Calculations on the (010) surface of cerussite (PbCO3) (Pnma) (10.3 Å film) with MACE-MPA-0 (machine-learned potential) yield a surface energy of 0.32 J/m².

With PBE+D3, we obtain for a 2D form of AlInGa4Se6 (remark: doubtful) an ionization energy of 5.79 eV.

With vdW-DF-cx, we obtain for a substitutional In impurity at the Ti site (In_Ti) (site 1 of 2) in HfZrTi2O8 (Pmm2, #25) (site fraction 1/4) (remark: doubtful: it includes the strain energy of another functional's geometry) a substitution energy of 7.22 eV.

Measurements on C (Fd-3m) find a band gap of 5.5 eV (diamond, 298 K). With PBE0@PBE, we obtain for C (Fd-3m) a calculated band gap of 5.94 eV.

Calculations on Cd8Te6SeS (F-43m, #216) with PET-OMAD-S (machine-learned potential) yield a volume of 32.2 Å³ per atom.

Calculations on AgCuS2 (P21/c, #14) with DFT-PBE yield a volume of 19.7 Å³ per atom.

Calculations on the (001) surface of Hf2ZrMoPb2 (Immm) (22.7 Å film) with DFT-PBEsol yield a work function of 4.10 eV.

With DFT (LDA), we obtain for Ta3WGe4Si4 (Cm) (remark: doubtful: it includes the strain energy of another functional's geometry) an energy of mixing from WGeSi and TaGeSi in the Cm structure of -14.12 meV/atom.

With PBE+D3, we obtain for a substitutional Te impurity at the Br site (Te_Br) (next to 3 Pb) in Pb2SnBr2I4 (P3m1, #156) (site fraction 1/8) (remark: doubtful: it includes the strain energy of another functional's geometry) a substitution energy of 2.33 eV.

With AM05, we obtain for a neutral Nb-on-Ta antisite (Nb_Ta) in TaNbP4 (Cm, #8) (supercell of 36 atoms) a calculated gap between filled and empty levels of 0.000 eV.

With vdW-DF-C09, we obtain for heptascandium decachloride (C2/m, #12) a density of states within about 0.4 eV of the Fermi level of 0.515 states/eV per atom.

With AM05, we obtain for NaCl-type scandium monophosphide a density of states within about 0.2 eV of the Fermi level of 0.132 states/eV per atom.

When bulk SiC (cubic, F-43m) is measured, the smallest direct gap is 6.0 eV (300 K). Calculations on the (10-10) surface of 4H-SiC (P63mc) (8.0 Å film, hydrogen-capped) with DFT-HSE06 yield a calculated smallest direct gap of 3.767 eV.

With DFT-PBE, we obtain for a 2D form of VSnS3Se (P21/m, #11) (2 ML) a density of states within about 0.2 eV of the Fermi level of 0.474 states/eV per atom, a spin polarisation near the Fermi level of 56.78 % and a largest spin moment on one atom of 1.036 μB.

Calculations on a 2D form of CeLaTe6 (Amm2, #38) (1 monolayer) with PBE+D3(BJ) yield a formation energy of -0.97 eV per atom.

Calculations on NbMo2 (Fmmm) with DFT-PBE yield a calculated band gap of 0.00 eV.

Calculations on In2GaB3Al2P8 (Pm) with PET-MAD-S 1.6 (machine-learned potential) yield a formation energy of -0.23 eV per atom.

Calculations on a substitutional Bi impurity at the Se site (Bi_Se) (next to 2 Mo and 1 W) in WMoSe4 (Pmmn, #59) (12.5% Bi doping) with GFN1-xTB (tight binding) yield a calculated gap between filled and empty levels of 0.000 eV.

With DFT-PBE, we obtain for a neutral Mg vacancy in MgZnO2 (R-3m) (32-atom cell, from the pure elements) a formation energy of 7.33 eV.

Calculations on a 2D form of Sn4SSe2Te (Pm, #6) (2 ML) with HSE06@PBE (remark: doubtful) yield an electron affinity of 3.81 eV.

Calculations on Al3SbAs2 (P3m1) with PET-MAD-S 1.6 (machine-learned potential) yield a formation energy of -0.46 eV per atom.

Calculations on the (010) AlBP2 surface (Cm, #8) (slab thickness = 5.0 Å) with DFT-PBE yield a density of states at the Fermi level of 0.246 states/eV per atom.

With PBE+D3(BJ), we obtain for HfTaSn2S8 (P2/m, #10) a lattice constant a of 5.731 Å, a lattice constant b of 3.558 Å, a lattice constant c of 12.85 Å, a density of 5.406 g/cm³, a mean distance to the nearest neighbour of 2.511 Å and a β of the conventional cell of 90.17 °.

Calculations on a 2D form of 3R-molybdenum(IV) selenide (R3m, #160) (2 ML) with PBE+D3(BJ) (remark: doubtful) yield an electron affinity of 3.95 eV.

Calculations on Ge substituting for Sb in rhombohedral SbI3 (R-3) (under -0.5% of biaxial strain in the (0001) plane, 1 in 8) with PBEsol+D3 yield a net spin moment of the cell of 0.956 μB and a largest spin moment on one atom of 0.124 μB.

Calculations on the (11-20) surface of Al2NP (P3m1) (8.6 Å film) with rSCAN yield an electron affinity of 3.78 eV.

With DFT-PBEsol, we obtain for a neutral Cr-on-Mo antisite (Cr_Mo) in CrMoN2 (Pmm2, #25) (32-atom supercell, referenced to the pure elements) a formation energy of -0.41 eV.

As measured, undoped KBe2BO3F2 (R32) has an optical gap of 8.43 eV (UV absorption edge). Calculations on a neutral F vacancy in KBe2BO3F2 (R32) (36-atom cell) with HSE06@PBE yield a calculated widest gap near the Fermi level of 5.716 eV, a calculated gap between filled and empty levels of 1.387 eV, a net spin moment of the cell of 1 μB and a largest spin moment on one atom of 0.067 μB.

Calculations on Sb substituting for Si in cubic BaSi2 (P4132) (1 in 16) with PW91 (remark: doubtful: it includes the strain energy of another functional's geometry) yield a substitution energy of 0.03 eV.

With DFT-r2SCAN, we obtain for Ir2PdNiSi2Ge2 (Pm, #6) (remark: doubtful: it includes the strain energy of another functional's geometry) an energy of mixing from Ir2PdNiSi4 and Ir2PdNiGe4 in the Pm structure of 40.49 meV/atom.

Calculations on a neutral missing Se atom (v_Se) (site 3 of 7) in W4SSe7 (P3m1, #156) (36-atom supercell, referenced to the pure elements) with vdW-DF-C09 (remark: doubtful: it includes the strain energy of another functional's geometry) yield a formation energy of 3.01 eV.

Calculations on a 2D form of WMoTe3S with LAK (remark: doubtful: it includes the strain energy of another functional's geometry) yield an energy of mixing from WMoTe4 and WMoS4 as such sheets of 32.09 meV/atom.